First-principles data

Task: estimate the LDA+U result for MnPtH6 in R-3.
Answer: average electron effective mass 0.77 mₑ

Q: What does r2SCAN meta-GGA give for K2AuAs in Cmcm?
A: The mean atomic volume is 29.5 Å³/atom.

Q: What does DFT (PBEsol) give for BaY₂S₂Se₂ in Cccm, no. 66 (remark: without LO-TO splitting)?
A: The highest optical phonon frequency at Γ is 315 cm⁻¹.

Task: estimate the DFT (PBEsol) result for Ba₄Mg₂PtAuSn₄ in Imm2, no. 44 (remark: without LO-TO splitting).
Answer: highest optical phonon frequency at Γ 275 cm⁻¹

Task: estimate the r²SCAN+D3(BJ)-ATM result for ordered Cu₂CdSi₀.₅Ge₀.₅S₄ in Pm, no. 6.
Answer: theoretical VBM–CBM gap 1.12 eV

Task: estimate the r²SCAN-L result for Zr₂GaSb₃ in P4̄m2, no. 115.
Answer: density of states within about 0.2 eV of the Fermi energy 0.359 states/eV per atom

Q: What does DFT (PBEsol) give for V₃C₂N in Immm, no. 71 (ε_biax = +1% in the (001) plane)?
A: The mean atomic volume is 8.8 Å³/atom.

Q: What does r2SCAN meta-GGA give for CSi₃ in P3m1, no. 156?
A: The ΔEf is 0.29 eV atom⁻¹.

Q: What does HSE06 hybrid DFT give for TiReSi in P6̄2m, no. 189 (remark: doubtful: it includes the strain energy of another functional's geometry)?
A: The ΔEf is -0.87 eV atom⁻¹.

Q: What does r2SCAN meta-GGA give for FePd₂Al₃ in P3̄m1, no. 164 (remark: not the ground state)?
A: The ΔEf is -0.65 eV atom⁻¹.

Task: estimate the vdW-DF3-opt2 result for CaMgO₂ in P4/nmm, no. 129.
Answer: theoretical minimum vertical band gap 3.016 eV

In the lab, CrPt3 (Pm-3m) shows a net moment of 0.63 μB/atom (from the magnetisation, on an annealed alloy).
Q: What does LAK give for L12 CrPt3 in Pm-3m?
A: The magnetic moment per atom is 0.84 μB per atom.

Q: What does r²SCAN+SOC give for Ga5AsSb4 in Cm (remark: doubtful: it includes the strain energy of another functional's geometry)?
A: The ΔEf is -0.26 eV atom⁻¹.

As measured, CaMoO4 (tetragonal scheelite, I41/a) has a band gap of 4.5 eV (single crystal, optical absorption).
Task: estimate the evGW@r²SCAN result for CaMoO₄ in Cmcm, no. 63.
Answer: theoretical minimum vertical band gap 7.051 eV

Q: What does MS1 give for MgBeZn2O4 in P3m1?
A: The theoretical VBM–CBM gap is 2.12 eV.

Task: estimate the HSE06 hybrid DFT result for MgV2S6 in C2/m (+1.5% biaxial strain in the (001) plane).
Answer: theoretical VBM–CBM gap 1.45 eV

Task: estimate the DFT (PBEsol) result for SrCaO2 in P-4m2.
Answer: largest normal-mode wavenumber at the simulation cell's Brillouin-zone center 436.3 cm⁻¹ and mixing energy relative to CaO and SrO in the F4̄3m structure 12.77 meV/atom

Task: estimate the DFT-LDA result for Ti₂BC in Amm2, no. 38.
Answer: density of states within about 0.2 eV of the Fermi energy 0.387 states/eV per atom and average vF 4.065 10⁵ m/s

Q: What does r2SCAN meta-GGA give for chalcopyrite CuAlSe₂ in I4̄2d, no. 122 (ε_biax = +1% in the (100) plane) (remark: without LO-TO splitting)?
A: The highest optical phonon frequency at Γ is 365 cm⁻¹.

Q: What does DFT (PBEsol) give for Li₃VSe₂Te₂ in Cmm2, no. 35?
A: The ΔEf is -0.73 eV atom⁻¹.

Q: What does HSE06 hybrid DFT give for YCuSSe in Cmm2, no. 35?
A: The mean atomic volume is 22.0 Å³/atom.

Task: estimate the PET-OMat-S (machine-learned potential) result for CsLaIn₂Br₆ in R3, no. 146.
Answer: frequency of the lowest Γ-point optical mode (negative values denote imaginary frequencies) 27.17 cm⁻¹

Q: What does r²SCAN+rVV10 give for 1T-TaSe2 in P-3m1 (-2% uniaxial strain along [1-100])?
A: The density of states within about 0.2 eV of the Fermi energy is 0.491 states/eV per atom, the average vF is 5.483 10⁵ m/s, the strain-induced change in total energy is 3.942 meV/atom and the tension-positive uniaxial stress is -2.904 GPa.

Task: estimate the r²SCAN+D3(BJ) result for Al3SbAs2 in I-4m2.
Answer: ΔEf -0.45 eV atom⁻¹

Task: estimate the HSE06 hybrid DFT result for PbCd₂Se₃ in Imm2, no. 44.
Answer: theoretical VBM–CBM gap 2.27 eV

Q: What does r²SCAN+rVV10 give for CoAgSn₂ in P3̄m1, no. 164?
A: The mean atomic volume is 19.3 Å³/atom.

Q: What does HSE06 hybrid DFT give for Ag₂Pd₂Ni in P2/m, no. 10 (remark: doubtful)?
A: The mixing energy relative to Pd₄Ni and Ag₄Ni in the R3̄m structure is -29.11 meV/atom.

Q: What does r²SCAN+D3(BJ)-ATM give for SiSe₂ in P6₃22, no. 182?
A: The frequency of the lowest Γ-point optical mode (negative values denote imaginary frequencies) is -133.7 cm⁻¹.

Q: What does HSE12 give for A15 Ta₃Au in Pm3̄n, no. 223 (remark: without LO-TO splitting)?
A: The highest optical phonon frequency at Γ is 265 cm⁻¹.

Task: estimate the DFT (PBEsol) result for Ca₄N₂HI in R3̄m, no. 166.
Answer: Debye characteristic temperature from elastic data 410.1 K

Task: estimate the rMS-RPBEl result for ScAuTe2 in R3m.
Answer: mean atomic volume 29.3 Å³/atom

Task: estimate the r2SCAN meta-GGA result for ordered Mg₀.₅Zn₀.₅SnO₃ in R3, no. 146.
Answer: direction-averaged hole mass mh (harmonic mean) 2.074 mₑ